formula & space group & system & theory & result & measured \\
\hline
Y2Pd4ZnSi3 & P-4m2 & point defect Ag(Zn), 1 in 4 & DFT-LDA & density of states within about 0.4 eV of the Fermi level 0.570 states/eV per atom & - \\
V6CoRh & Pm-3 & - & DFT (PBEsol) & density of states within about 0.4 eV of the Fermi level 1.006 states/eV per atom; shear modulus (Hill average) 115.4 GPa; Young's modulus (Hill average) 297.2 GPa; elastic constant C11 435.6 GPa; elastic constant C12 131.7 GPa; elastic constant C44 95.92 GPa & - \\
Ti5Ru4Zn & P4/mmm & neutral point defect Zn(Ti) (site 3 of 3), 40-atom cell & r2SCAN meta-GGA & density of states within about 0.4 eV of the Fermi level 0.355 states/eV per atom & - \\
Ru7Rh2Ni & P3m1 & - & optB86b-vdW & density of states within about 0.4 eV of the Fermi level 1.038 states/eV per atom & - \\
uranium monobismuthide & Fm-3m & - & r2SCAN meta-GGA & density of states within about 0.4 eV of the Fermi level 0.963 states/eV per atom; spin polarisation near the Fermi level 88.70 %; largest spin moment on one atom 2.783 μB & ordered moment = 3 μB (for U) \\
TiTa2NbC4 & P4/mmm & neutral Nb-on-Ti antisite, 32-atom cell & r2SCAN meta-GGA & density of states within about 0.4 eV of the Fermi level 0.312 states/eV per atom & - \\
SrNiSnGe2 & I4mm & neutral Sn vacancy, 25-atom cell & HISS & density of states within about 0.4 eV of the Fermi level 0.297 states/eV per atom & - \\
Ta3W2Mo4 & P-3m1 & - & HSE03 & density of states within about 0.4 eV of the Fermi level 0.438 states/eV per atom & - \\
TiPt3Te8 & P-3m1 & - & optB88-vdW & density of states within about 0.4 eV of the Fermi level 0.519 states/eV per atom & - \\
Au5GaSn4 & P1 & - & DFT (PBEsol) & density of states within about 0.4 eV of the Fermi level 0.387 states/eV per atom & - \\
Ni2In3 & P-3m1 & point defect Nb(Ni), 1 in 12 & DFT (PBEsol) & density of states within about 0.4 eV of the Fermi level 0.443 states/eV per atom & - \\
WOBr2I2 & C2/m & S substituting for Br, 16.7% S & rVV10 & density of states within about 0.4 eV of the Fermi level 0.490 states/eV per atom & - \\